Computed values

| Compound | Symmetry | Case | Method | Remark | Cell volume per atom [A^3/atom] | measured |
|---|---|---|---|---|---|---|
| KCuH2 | C2/m | - | PET-OMAD-S (machine-learned potential) | - | 15 | - |
| CaAl2B2O7 | R32 | P = 2 GPa | r2SCAN | - | 13 | - |
| Ta | Im-3m | - | AM05 | - | 18 | volume = 18.01 Å³/atom (diffraction) |
| Ba3SnS4 | Pmm2 | P = 4 GPa | PET-OMAD-S (machine-learned potential) | - | 27 | - |
| 1T-stannic selenide | P-3m1 | - | vdW-DF3-opt2 | - | 26 | volume = 25.64 Å³/atom (diffraction) |
| PtSn2 | I4/mcm | - | PBEsol | - | 21 | PtSn2 (Fm-3m): volume = 22.25 Å³/atom (diffraction) |
| Zr3SiC | Pm-3m | - | LDA | - | 17 | - |
| Sc2PSe | P4/mmm | - | PBEsol | - | 19 | - |
| ordered Sn0.5Si0.5Pb3 | P3m1 | - | HSE06 | - | 38 | - |
| In2Mg | C2/m | - | PET-MAD-S 1.6 (machine-learned potential) | - | 24 | - |
| RuN2 | Pnnm | - | TM | - | 9 | - |
| ScIrGa2 | Cmcm | P = 3 GPa | HISS | - | 16 | - |
| Ba2Nb2O7 | C2/m | ε_[010] = -1.5%, uniaxial | LDA | - | 19 | - |
| NiZn2Si | I4/mmm | - | BLYP | - | 14 | - |
| CaRh2Ge2 | I4/mmm | - | HSE06 | - | 18 | - |
| HfAuCu | P4/nmm | - | TM | - | 16 | - |
| ScAl2N3 | P-6m2 | ε_[1-100] = -0.75%, uniaxial | MACE-MPA-0 (machine-learned potential) | - | 11 | - |
| BiSb3SeTe5 | Cm | - | SCAN+rVV10 | - | 32 | - |
| corundum-type V2O3 | R-3c | - | PBEsol | doubtful | 9 | volume = 9.86 Å³/atom (diffraction) |
| α-copper indium selenide | - | - | r2SCAN+D3(BJ)-ATM | - | 24 | volume = 24.26 Å³/atom (diffraction) |
| barium zinc oxide | Cmcm | - | SevenNet-l3i5+D3(BJ) (machine-learned potential) | - | 16 | BaZnO2 (P3121): volume = 17.00 Å³/atom (diffraction) |
| CuAgZnGeS4 | I-4 | - | PBEsol | - | 19 | - |
| scheelite-type barium molybdate(VI) | - | -1.5% (001) biaxial strain | vdW-DF3-opt1 | - | 16 | unstrained BaMoO4 (I41/a): volume = 16.67 Å³/atom (298 K, diffraction) |
| Hf2MnVPt4 | Cmmm | - | HSE06 | - | 16 | - |